DFT results

* HfMoO4 (I41/amd), (110) surface, 7.0 Å film: DFT-r2SCAN (remark: doubtful: two programs disagree under PBEsol) largest atomic spin magnetic moment 1.345 μ_B
* MgZn3O4 (magnesium zinc oxide) (P2_1/m): PBE0 calculated largest energy gap near the Fermi level 4.138 eV, calculated occupied-unoccupied gap 4.138 eV; vs expt.: Mg0.25Zn0.75O (alloy, wurtzite, P63mc): band gap = 3.8 eV (film, 300 K, optical absorption)
* intermetallic Sc2NiGa (P4/mmm), neutral nickel vacancy defect, 32-atom cell, chemical potentials of the pure elements: PET-OMat-S (machine-learned potential) formation energy 1.38 eV
* CsI4 (cesium iodide) (P2_1/c): PET-MAD-S 1.6 (machine-learned potential) volume 48.5 Å3/atom
* V7Co (Im-3m), Zr substituting for V (next to 8 V), 1 in 28: DFT-HSE06 (remark: doubtful: it includes the strain energy of another functional's geometry) ΔE_sub 1.75 eV
* La3GaO (lanthanum gallium oxide) (P4/mmm), neutral native gallium interstitial, 25 atoms per supercell: DFT-r2SCAN maximum host-atom displacement 1.173 angstrom
* Cs2IrOCl5 (Cmcm): DFT (LDA) net spin moment 0.22 μB per atom
* CN4Y5 (R-3m), (11-20) surface plane, t_film = 3.4 Å: DFT-r2SCAN density of states within about 0.2 eV of the Fermi energy 0.174 states/eV per atom
* intermetallic Zr2Co2Al (Immm), (010) surface plane, t_film = 15.6 Å: OFR2 density of states within about 0.2 eV of the Fermi energy 0.852 states/eV per atom
* intermetallic LaPtAuAl2 (P4/nmm): GAM density of states within about 0.2 eV of the Fermi energy 0.685 states/eV per atom
* Ru2NiCuAl4 (I4mm): HSE12s density of states within about 0.2 eV of the Fermi energy 0.201 states/eV per atom
* Ir2CoGe4 (iridium cobalt germanide), slab model of the (110) surface, roughly 10 angstroms thick, using the ordered phase's crystallographic axes, outermost germanium atoms replaced by aluminum: HSEsol E_vac − E_F 4.56 eV